Computed values

monoclinic ordered Sn0.5Si0.5O2 (P21/c, no. 14), (001) biaxial strain, ε = +1.2%; DFT-r2SCAN; electron effective mass m*: 0.31 m_e
tetragonal PbTiO3 (P4mm), +1.6% biaxial strain in the (001) plane; DFT (LDA); theoretical minimum direct band gap: 1.571 eV
tetragonal HfSnO4 (hafnium tin oxide) (P-4m2, no. 115), 5 GPa; DFT-HSE06; theoretical minimum direct band gap: 3.739 eV
h-BN (P63/mmc, no. 194), (0001) biaxial strain, ε = -1.5%; DFT (LDA); E_strain: 14.71 meV/atom; average in-plane normal stress (+ tensile, − compressive): -18.36 GPa
monoclinic intermetallic Ag2CuSn (P21/m, no. 11); DFT-PBEsol; density of states within about 0.2 eV of the Fermi energy: 0.249 states/eV per atom
LiBO2 (P21/c), at 6 GPa; DFT-PBEsol (remark: doubtful); harmonic mean of the directional hole effective masses: 2.338 m_e
rhombohedral Al4 As3 In3 P4 (R3m, no. 160); MACE-MPA-0 (machine-learned potential); elastic modulus C44: 26.72 GPa; Hill-averaged Poisson ratio: 0.315; Vickers hardness (empirical model): 4.799 GPa; longitudinal wave velocity of the polycrystalline aggregate: 5.474 km/s; polycrystalline shear wave velocity: 2.842 km/s; Debye temperature from elastic constants: 327.6 K
tetragonal Pb2ZrSnO6 (lead zirconium tin oxide) (I4mm, no. 107), fixed Pb2TiSnO6 cell; DFT-PBEsol; average nearest-neighbor distance: 2.100 Å; average Zr-site bond length (6 nearest neighbors): 2.027 Å
1T-HfSe2 (P-3m1, no. 164), (0001) biaxial strain, ε = +3%; GW (G0W0@PBE); theoretical minimum direct band gap: 1.941 eV [measured: unstrained HfSe2 (1T, P-3m1): smallest direct gap = 2.02 eV (reflectivity)]
triclinic LiAgAu2Cl8 (lithium silver gold chloride) (P-1, no. 2); HSE06@PBE; theoretical band-gap energy: 2.10 eV
tetragonal ordered Zr0.4Ti0.6N (I4/mmm, no. 139), (001) biaxial strain, ε = +1.5%; RPBE; theoretical band-gap energy: 0.00 eV
orthorhombic InGaAlP3 (indium gallium aluminum phosphide) (Imm2, no. 44), (001) biaxial strain, ε = -1%; GFN1-xTB (tight binding); E_strain: 1.382 meV/atom; average in-plane normal stress (+ tensile, − compressive): -0.973 GPa
rhombohedral PbLa2SnO6 (lead lanthanum tin oxide) (R3, no. 146); rSCAN; electron effective mass m*: 1.66 m_e
hexagonal ordered Hf0.5Ti0.5N (P-6m2, no. 187); DFT-PBEsol; lowest optical-branch frequency at the BZ center (negative for an imaginary mode): 190.1 cm⁻¹
trigonal ZrCr2N3 (zirconium chromium nitride) (P-3m1, no. 164); DFT-PBEsol; density ρ: 6.824 g/cm3; average nearest-neighbor distance: 2.088 Å; unit-cell parameter a: 3.065 Å; lattice parameter c: 7.094 Å; average Cr-site bond length (6 nearest neighbors): 2.083 Å
orthorhombic Li2CoFeF7 (lithium cobalt iron fluoride) (Imma, no. 74); DFT-r2SCAN; total magnetic moment per atom: 0.18 μB per atom
6H-GeC (P63mc), started as P63mc; PET-MAD-S 1.6 (machine-learned potential) (remark: doubtful: it includes the strain energy of another functional's geometry); E − E(P63/mmc): -442.7 meV/atom
monoclinic Ca2CoVO6 (calcium cobalt vanadium oxide) (Cm, no. 8); PBE+U; max. atomic spin moment ms: 0.000 μ_B
hexagonal close-packed Pd, (10-10) biaxial strain, ε = +2%; EAM (force field); lowest optical-branch frequency at the BZ center (negative for an imaginary mode): 68.76 cm⁻¹
LiAgPbN2 (P-4m2); DFT-PBE; enthalpy of formation: 0.65 eV/atom
Pb2HfRuO6 (I4mm); DFT-PBE; total magnetic moment per atom: 0.20 μB per atom
cubic CdGa2O4 (cadmium gallium oxide) (Fd-3m, no. 227), fixed CdIn2O4 cell; DFT (LDA); theoretical band-gap energy: 0.44 eV
monoclinic Sc5Y2N7 (scandium yttrium nitride) (C2/m, no. 12); PET-OMAD-S (machine-learned potential); lowest optical-branch frequency at the BZ center (negative for an imaginary mode): 155.4 cm⁻¹
monoclinic ordered Ge1.5Si1.5N4 (Cc, no. 9); DFT-PBEsol; harmonic mean of the directional hole effective masses: 1.412 m_e